DFT results

LiCrVCl$_{6}$ (Pnn2)
functional: DFT-PBE
formation energy: -1.3 eV per atom

NaInAl$_{2}$S$_{4}$ (P4/mcc), start: r²SCAN
functional: GW (G0W0 from r2SCAN)
theoretical band gap: 1.1 eV

MgAlCrO$_{4}$ spinel (Imma)
functional: r2SCAN+U
volume: 10 Å³ per atom

CdBePN3 (Cc)
functional: HSEsol
formation energy: -0.7 eV per atom

ZnMnF$_{4}$ (Cmmm)
functional: r2SCAN+U
density: 4.40 g/cm³
energy above competing phases: 6 meV/atom

HfFe$_{5}$ (F$\bar{4}$3m)
functional: DFT-r2SCAN
density: 9.50 g/cm³
energy above competing phases: -5 meV/atom
cohesive energy: 5.08 eV/atom
states at Fermi level: 0.38 per eV per atom

Na5Al3Cr2O10 (P-1)
functional: r2SCAN+U
net magnetic moment: 0.0 μB per atom

rhombohedral TiF$_{3}$
functional: DFT-r2SCAN
theoretical band gap: 0.2 eV

AgHgSBr (Pmma)
functional: r2SCAN+D3
net magnetic moment: 0.0 μB per atom

ordered Cs$_{0.5}$K$_{0.5}$SrCl$_{3}$ (Immm)
functional: r2SCAN+rVV10
energy above competing phases: 46 meV/atom

Pb$_{2}$CdBr$_{6}$ (P$\bar{3}$)
functional: optB86b-vdW
volume: 32 Å³ per atom

RbClO$_{3}$ (R3m)
functional: DFT-PBE
density: 2.79 g/cm³
energy above competing phases: 69 meV/atom
cohesive energy: 3.04 eV/atom
measured: density = 3.19 g/cm³ (given as specific gravity)

Cs$_{2}$Cd$_{3}$Te$_{4}$ (Ibam)
functional: DFT-PBE
theoretical least direct gap: 1.57 eV
measured: band gap = 2.45 eV (direct)

MnWO4 (F-43m, #216)
functional: r2SCAN+U
largest atomic moment: 4.04 μB
magnetisation: 0.00 T
lead of parallel spins over the best other order: -7 meV per magnetic atom
measured: MnWO4 (P2/c): ordered moment = 4.6 μB (for Mn, at a low temperature, by neutron powder diffraction, on a polycrystal)

SrRhH$_{8}$ (I4mm)
functional: DFT-r2SCAN
volume: 10 Å³ per atom

FeMoF$_{6}$ (Imma)
functional: r2SCAN+U
density: 2.89 g/cm³
energy above competing phases: 32 meV/atom

LiBF$_{4}$ (I$\bar{4}$2m)
functional: DFT-HSE06
theoretical least direct gap: 11.71 eV

Ir$_{2}$S$_{3}$ (R$\bar{3}$c)
functional: DFT-r2SCAN
density: 9.74 g/cm³
cohesive energy: 5.13 eV/atom
measured: Ir2S3 (Pbcn): density = 10.2 g/cm³, cohesive energy = 5.06 eV per atom

TeI$_{2}$ (Pbca)
functional: r2SCAN+rVV10
net magnetic moment: 0.0 μB per atom

LiBaP (P$\bar{6}$m2)
functional: derived from G0W0 with the Wannier-Mott model (from r2SCAN)
theoretical mismatch between the optical gap and 3.1 eV: 1.61 eV

MoNaS2 (P-1, No. 2), gap: HSE06, wavelength: 589, thickness: 500
functional: an independent-particle absorption spectrum (r2SCAN, shifted to HSE06's gap)
theoretical height of the onset of absorption above the band gap: 0.04 eV
spread of the onset of absorption between polarisations: 0.24 eV
absorption coefficient at 589 nm: 16.60 per μm
limiting solar efficiency of a film 500 nm thick: 30.0 %

FeCrO$_{4}$ (Cmcm)
functional: DFT-r2SCAN
volume: 12 Å³ per atom

Ba$_{2}$Hg$_{7}$Te$_{8}$ (P422)
functional: DFT-r2SCAN
formation energy: -0.6 eV per atom

TiNbC$_{2}$ (R$\bar{3}$m)
functional: the RPA on formation and cohesion (on PBEsol's orbitals)
remark: from hcp Ti
formation energy by the RPA: -0.83 eV per atom

BaPd5As3 (Cmcm)
functional: DFT-r2SCAN
density: 8.69 g/cm³
energy above competing phases: -38 meV/atom
cohesive energy: 4.14 eV/atom
states at Fermi level: 0.39 per eV per atom

BOF (Amm2)
functional: r2SCAN+rVV10
formation energy: -2.7 eV per atom
measured: B3O3F3 (phase not stated): formation enthalpy = -2454 kJ/mol (298.15 K, solution calorimetry)

HgV$_{2}$O$_{6}$ (C2/m)
functional: r2SCAN+rVV10
theoretical band gap: 2.1 eV

Eu$_{2}$HfO$_{5}$ (Cc)
functional: DFT-r2SCAN
largest atomic moment: 5.96 μB
magnetisation: 1.23 T
lead of parallel spins over the best other order: 3 meV per magnetic atom

LiMo2O4 (P2/m)
functional: r2SCAN+U
volume: 12 Å³ per atom

TaNiPt (P2$_{1}$/m)
functional: DFT-r2SCAN
volume: 15 Å³ per atom

Ni2Pd4CuZn (I4/mmm)
functional: DFT-r2SCAN
volume: 13 Å³ per atom

Ba$_{2}$Pd$_{6}$Zn$_{11}$ (R$\bar{3}$m)
functional: DFT-r2SCAN
net magnetic moment: 0.0 μB per atom